DFT results

Formula & Space group & Case & Functional & Remark & Result & expt. \\
\hline
Hg$_{4}$S$_{2}$SeTe & I-4 & - & Stillinger-Weber (force field) & - & mean atomic volume 27.8 Å3/atom & - \\
Sr$_{2}$PdSn$_{3}$ & Cm & - & vdW-DF-cx & doubtful: it includes the strain energy of another functional's geometry & E$_{form}$ -0.70 eV/atom & - \\
Zr$_{2}$TiCu & P4/mmm & +2% (100) biaxial strain & DFT-PBEsol & - & calculated E$_{g}$ 0.00 eV & - \\
Ga$_{3}$AlP$_{2}$As$_{2}$ & R3m & +3% (11-20) biaxial strain & DFT-PBEsol & - & strain energy per atom 19.16 meV per atom; average in-plane normal stress (+ tensile, − compressive) 4.604 GPa & - \\
In$_{3}$Ga$_{3}$As$_{2}$Sb$_{4}$ & Pmm2 & - & PET-OMAD-S (machine-learned potential) & - & shear modulus (VRH average) 23.13 GPa; polycrystalline Young's modulus (Hill) 59.86 GPa; VRH Poisson's ratio 0.294; empirically predicted hardness H$_{V}$ 3.493 GPa; longitudinal sound speed in the polycrystalline material 3.759 km/s; speed of sound (shear waves, polycrystal) 2.031 km/s & - \\
AuSnSb2 & Cmmm & - & HISS & - & lowest zone-centre optic mode frequency (negative when imaginary) -53.03 1/cm & - \\
InAl5AsSb5 & P3m1 & +3% biaxial strain in the (11-20) plane & HISS & - & mean atomic volume 30.1 Å3/atom & - \\
Ca$_{3}$ZnO$_{4}$ & Pm-3m & - & AM05 & - & mean atomic volume 12.8 Å3/atom & - \\
CsLiAgCl2I & P21 & - & DFT (LDA) & - & calculated E$_{g}$ 2.86 eV & - \\
Cd$_{2}$Sn$_{2}$AsBiSb$_{2}$ & C2 & lattice parameters set to Zn$_{2}$Sn$_{2}$AsBiSb$_{2}$ values & PET-MAD-S 1.6 (machine-learned potential) & - & lowest zone-centre optic mode frequency (negative when imaginary) 10.30 1/cm & - \\
TiSi$_{2}$C$_{3}$ & P6$_{3}$mc & - & DFT (r2SCAN) & - & lowest zone-centre optic mode frequency (negative when imaginary) 57.99 1/cm; average lattice thermal conductivity at 300 K 123.9 W m-1 K-1; lattice contribution to the thermal conductivity normal to the c axis at 300 K 159.6 W m-1 K-1; phonon thermal conductivity along the c-axis at 300 K 52.44 W m-1 K-1; average κ$_{L}$ at 300 K (isotopically pure) 139.9 W m-1 K-1 & - \\
niobium diarsenide & C2/m & +0.5% (001) biaxial strain & optPBE-vdW & - & mean atomic volume 18.9 Å3/atom & unstrained NbAs2 (C2/m): volume = 18.01 Å³/atom (295 K, diffraction) \\